Q: What does LAK give for tetragonal LaCoMnSi2 (#119)?
A: The computed bandgap is 0.00 eV.

Q: What does r²SCAN give for monoclinic hafnium(IV) oxide (#12) (remark: doubtful: it includes the strain energy of another functional's geometry)?
A: The energy relative to anatase is 51.39 meV per atom.

Task: estimate the PET-OMat-S (machine-learned potential) result for monoclinic Ti4NiCu3Al4 (#6) ((001) plane strained biaxially by +0.75%).
Answer: V/N 14.7 Å^3/atom

Q: What does rev-vdW-DF2 give for trigonal WMoSe3Te (#156) (uniaxial ε_[11-20] = -2.25%, ε⊥ = 0)?
A: The avg. NN distance rNN is 2.567 Å, the shortest Te–X distance (X in the first shell) is 2.711 Å and the longest Te bond length in the first coordination shell is 2.724 Å.

Task: estimate the PBE+D3(BJ) result for Mg3Se2S (Cmc21) (+0.5% biaxial strain in the (010) plane).
Answer: computed minimum direct band gap 2.691 eV

Q: What does PBEsol give for rhombohedral Li2TaSbO6 (#146) (+4.5% shear, axes [0001] and [11-20])?
A: The avg. NN distance rNN is 1.961 Å, the shortest Li–X distance (X in the first shell) is 1.963 Å and the longest Li bond length in the first coordination shell is 2.029 Å.

Task: estimate the PBEsol result for monoclinic Ti4PtZn (#12).
Answer: density of electronic states g(E) within roughly 0.2 eV on either side of the Fermi level 0.870 states/eV per atom

Q: What does PBE+D3(BJ) give for trigonal ZrPCl (#156) ((0001) in-plane biaxial strain of +1.6%, no out-of-plane cell relaxation)?
A: The static k value is 21.7.

Task: estimate the MEAM (force field) result for hcp iridium ((0001) plane strained biaxially by -2%).
Answer: frequency of the lowest Γ-point optical mode (negative values denote imaginary frequencies) 142.4 cm^-1

Measurements on Sn3SSe5 (alloy, P-3m1) find an optical gap of 1.41 eV (300 K, piezoreflectance).
Q: What does r2SCAN+rVV10 give for trigonal Sn3SSe5 (#156)?
A: The computed bandgap is 0.73 eV.

As measured, YAlO3 (P63/mmc) at ambient pressure has a volume of 12.34 Å³/atom (diffraction).
Q: What does PBE give for tetragonal yttrium monoaluminate (#140) (under 2 GPa pressure)?
A: The V/N is 10.2 Å^3/atom.

Q: What does PBE give for trigonal PtSn2 (#157)?
A: The E_f is -0.33 eV/atom.

Q: What does PBEsol give for rhombohedral InGa2Al2N5 (#160)?
A: The conduction-band effective mass is 0.18 m0.

Task: estimate the vdW-DF-C09 result for monoclinic Ni3Sn3Sb (#8).
Answer: E_f -0.18 eV/atom

Task: estimate the PET-OMat-S (machine-learned potential) result for Pb4S2SeTe (Cmmm) (-1% uniaxial strain along [010]).
Answer: V/N 29.8 Å^3/atom

In the lab, LaCo5 (P6/mmm) shows an ordered moment of 1.76 μB (for Co, 293 K, time-of-flight neutron powder diffraction).
Q: What does PBEsol give for CaCu5-type LaCo5 (#191)?
A: The density of electronic states g(E) within roughly 0.2 eV on either side of the Fermi level is 1.588 states/eV per atom, the spin polarisation near the Fermi level is -79.89 % and the highest spin magnetic moment among all atomic sites is 1.449 Bohr magnetons.